DFT results

Compound, Symmetry, Case, Theory, Remark, Result, experiment
Li3In2 intermetallic, R-3m, -, AM05, -, cell volume per atom 18.7 Å³ per atom, volume 19.18 Å³/atom (diffraction)
platinum telluride Pt3Te2, R32, "(10-11) face, slab thickness = 14.1 Å", LDA, doubtful: it includes the strain energy of another functional's geometry, surface formation energy 0.83 J m⁻², -
lanthanum osmium germanide LaOsGe3, I4mm, "(1 0 0) face, slab thickness = 13.2 Å", PBEsol, -, electron work function 4.20 eV, -
magnesium silicide Mg2Si, P-62m, "(10-10) face, slab thickness = 18.2 Å", rev-vdW-DF2, -, theoretical bandgap energy 0.00 eV, "bulk Mg2Si (antifluorite, Fm-3m): band gap 0.77 eV (0 K, indirect)"
Li2ZnGeO4, Pmn21, "neutral Ge vacancy, 32-atom cell, from the pure elements", r²SCAN+D3(BJ), -, E_f 11.62 eV, -
FeIr3 intermetallic, P4/mmm, "Pd_Fe, sublattice concentration 1/8", PBEsol, -, lattice parameter a 3.773 Å; lattice parameter c 3.776 Å; mean dopant-site bond length (CN = 12) 2.710 Å; volume change per atom 0.560 %, -
Sr2Ag2NiO2Se2, I4/mmm, "(100) surface, 5.9 Å film", HISS, -, IP 4.05 eV, -
IrRh2NiAl4 intermetallic, R-3m, "(10-10) face, slab thickness = 6.0 Å", HSE06, -, theoretical bandgap energy 0.00 eV, -
Sn4SiGe3, Pm, "V_Sn^0 (site 8 of 8), 32-atom supercell, elemental reference states", PBEsol, doubtful: a label or description may not fit the structure that was computed, E_f 0.44 eV, -
scandium sulfide Sc4S, R-3m, -, PET-MAD-S 1.6 (machine-learned potential), -, heat of formation -0.79 eV per atom, -
V5Mo2 intermetallic, C2/m, -, r2SCAN, -, cell volume per atom 13.9 Å³ per atom, -
yttrium tungsten nitride YWN2, Pnma, "O_N (next to 3 W and 3 Y), sublattice concentration 1/16", r²SCAN+D3(BJ)-ATM, -, substitution energy -1.78 eV, -
BaCuSbSe3, P-1, "Mg substituting for Sb, 1 in 6", HSE06, doubtful: it includes the strain energy of another functional's geometry, substitution energy -2.14 eV, -
MgCuP, F-43m, "(110) surface, 10.2 Å film", LDA, doubtful: it includes the strain energy of another functional's geometry, surface formation energy 0.91 J m⁻², -
BaRh2GeP, I4mm, -, PET-OMat-S (machine-learned potential), -, "elastic constant C44 28.48 GPa; Poisson's ratio (Voigt–Reuss–Hill average) 0.282; polycrystalline longitudinal elastic wave velocity vl 4.261 km s⁻¹; speed of sound (shear waves, polycrystal) 2.346 km s⁻¹; θD from elastic constants 280.9 K", -
CaCu2S2, P-3m1, -, r2SCAN, -, lattice parameter a 3.894 Å; lattice parameter c 6.507 Å, "a = 3.94, c = 6.523 Å (single crystal, single-crystal X-ray diffraction)"
cubic Na3PSe4, -, "Sb_Se, sublattice concentration 1/16", HSE06, -, substitution energy 2.46 eV, -
Ta2NbW4, Cm, "neutral W vacancy (site 3 of 4), 28-atom cell, from the pure elements", r2SCAN, -, E_f 4.14 eV, -
magnesium iridium aluminum boride Mg2Ir5AlB2, P4/mbm, "Pt_Ir (4-fold site), sublattice concentration 1/20", LDA, -, electronic DOS in a window of about ±0.4 eV centered on the Fermi energy 0.285 states/eV per atom, -
yttrium palladium aluminum silicide Y3PdAl3Si2, P-62m, "(10-10) face, slab thickness = 5.9 Å", mBEEF, -, theoretical bandgap energy 0.00 eV, -
palladium cobalt germanide PdCoGe, P-62m, "Co_Ge^0 (next to 3 Co, 2 Ge and 6 Pd), 27 atoms/cell", r2SCAN, not the ground state, average outward breathing displacement of the defect's nearest neighbours -0.044 Å; maximum displacement of a host atom from its unrelaxed position 0.189 Å, -
V2NAs, P6_3/mmc, "(11-20) face, slab thickness = 4.6 Å", r2SCAN, -, average nearest-neighbor distance 2.057 Å; vertical distance between the film's topmost and bottommost nuclei 3.736 Å; shortest nearest-neighbor distance 1.855 Å, -
WMo intermetallic, Fd-3m, "(1 1 1) face, slab thickness = 7.3 Å", r2SCAN, -, electron work function 4.28 eV, -
Ba2MgPd4In3 intermetallic, C222, "Sr_Ba, sublattice concentration 1/6", HSE06, -, electronic DOS in a window of about ±0.4 eV centered on the Fermi energy 0.437 states/eV per atom, -